Calculated properties

Q: What does AM05 give for monoclinic MnFe₂Ni₃ (space group No. 10) (-0.75% biaxial strain in the (001) plane)?
A: The density of states within about 0.2 eV of the Fermi energy is 1.027 states/eV per atom, the spin polarization ratio near the Fermi energy is 25.10 % and the maximum local spin moment is 2.396 μB.

In experiments on RbI (Fm-3m), the electron mass is 0.72 m_e (polaron mass, cyclotron resonance).
Task: estimate the PBE+D3(BJ) result for rock-salt rubidium iodide (space group No. 225).
Answer: m_e* 0.34 m_0

Task: estimate the PET-OMAD-S (machine-learned potential) result for trigonal ordered Sn₀.₅Ge₀.₂₅Si₀.₂₅ (space group No. 156) (-0.75% biaxial strain in the (0001) plane).
Answer: average volume per atom 27 Å^3/atom

Q: What does HSE06@PBE give for rhombohedral silver bismuth sulphide (AgBiS₂) (space group No. 166) (+2.4% uniaxial strain along [11-20])?
A: The calculated direct band gap is 1.634 eV.

Q: What does MACE-MPA-0 (machine-learned potential) give for rhombohedral ordered Sn₀.₇₅Si₀.₂₅O₂ (space group No. 148) (-1% biaxial strain in the (0001) plane)?
A: The average volume per atom is 10 Å^3/atom.

Q: What does GLLB-SC give for an isolated sheet of SnPtS₂Se₂ (-1.2% biaxial strain in its plane)?
A: The orientationally averaged effective hole mass (harmonic average) is 0.435 m_0.

Task: estimate the DFT-PBE result for rhombohedral TaV₂MoSe₆ (space group No. 146) (remark: doubtful).
Answer: lattice parameter along the a axis 6.337 Å, unit-cell parameter c 17.61 Å, crystal density 6.937 g/cm3, average nearest-neighbour interatomic distance 2.550 Å, shortest V–neighbor distance in the first coordination shell 2.533 Å and distance from V to its farthest first-shell neighbor 2.896 Å

Experimentally, Ta2O5 (Pmmm) has a volume of 12.73 Å³/atom (diffraction).
Task: estimate the DFT-PBE result for orthorhombic ditantalum pentoxide (Ta₂O₅) (space group No. 59).
Answer: average volume per atom 14 Å^3/atom

Q: What does DFT-PBE give for tetragonal HfSiZr₂O₈ (space group No. 121)?
A: The m_e* is 1.54 m_0.

Q: What does DFT-PBE give for ZrCrCN (space group R3m) (at 5 GPa)?
A: The density of states within about 0.2 eV of the Fermi energy is 0.510 states/eV per atom, the average band velocity magnitude at E_F is 3.210 10⁵ m/s, the spin polarization ratio near the Fermi energy is 51.90 % and the maximum local spin moment is 2.297 μB.

Task: estimate the DFT (r2SCAN) result for tetragonal InGa₃Al₂N₆ (space group No. 115) (remark: doubtful).
Answer: orientationally averaged effective hole mass (harmonic average) 0.546 m_0

Q: What does PET-OMat-S (machine-learned potential) give for monoclinic ordered Ta₀.₅Nb₀.₅N (space group No. 6)?
A: The average volume per atom is 12 Å^3/atom.

Task: estimate the SevenNet-l3i5 (machine-learned potential) result for TaAs (space group Fm-3m).
Answer: ΔE (vs. I41md phase) 329.2 meV/atom

Q: What does DFT-PBE give for MoSiC2 (space group P-4m2) (remark: without LO-TO splitting)?
A: The highest-frequency Γ mode without LO–TO splitting is 701 cm-1.

Q: What does DFT (r2SCAN) give for Pb2SnZrO6 (space group P4/mmm) (remark: doubtful)?
A: The average nearest-neighbour interatomic distance is 2.221 Å and the average Sn-site bond length (6 nearest neighbors) is 2.048 Å.

Task: estimate the CHGNet 0.3.0 (machine-learned potential) result for TiIrO4 (space group I-4m2) (-1% uniaxial strain along [110]).
Answer: E_strain 0.298 meV/atom and uniaxial stress σ (positive in tension) -0.788 GPa

As measured, ZnGeN2 (Pna21) has a highest zone-centre phonon of 785.9 cm⁻¹ (single crystal, polarized micro-Raman).
Q: What does DFT-PBE give for ZnGeN2 (space group P3m1) (remark: without LO-TO splitting)?
A: The highest-frequency Γ mode without LO–TO splitting is 736 cm-1.

Q: What does CHGNet 0.3.0 (machine-learned potential) give for monoclinic PtNiSi₂ (space group No. 4)?
A: The average volume per atom is 14 Å^3/atom.

Task: estimate the PET-OMat-S (machine-learned potential) result for cubic Ta₄FeS₈ (space group No. 216).
Answer: formation enthalpy -0.9 eV/atom

Task: estimate the DFT (r2SCAN) result for tetragonal InBSb₂ (space group No. 115) (+3% uniaxial strain along [001]).
Answer: average volume per atom 26 Å^3/atom

Q: What does PET-OMAD-S (machine-learned potential) give for cubic Mg₃Cu₃P₄ (space group No. 215) (remark: without LO-TO splitting)?
A: The highest-frequency Γ mode without LO–TO splitting is 358 cm-1.

Q: What does DFT (r2SCAN) give for orthorhombic TiNbSi₂ (space group No. 71)?
A: The density of states within about 0.2 eV of the Fermi energy is 0.437 states/eV per atom and the average band velocity magnitude at E_F is 5.667 10⁵ m/s.

Task: estimate the HSEsol result for monoclinic Sc₃InAl₂N₆ (space group No. 8) (+1.5% biaxial strain in the (001) plane).
Answer: calculated direct band gap 2.261 eV

Task: estimate the DFT (LDA) result for rhombohedral NaTlF₄ (space group No. 166).
Answer: C33 92.44 GPa, C44 31.51 GPa, ν (Hill average) 0.328, polycrystalline longitudinal elastic wave velocity v_l 4.095 km s⁻¹, aggregate shear-wave velocity V_S 2.073 km s⁻¹ and Debye temperature from elastic constants 296.2 K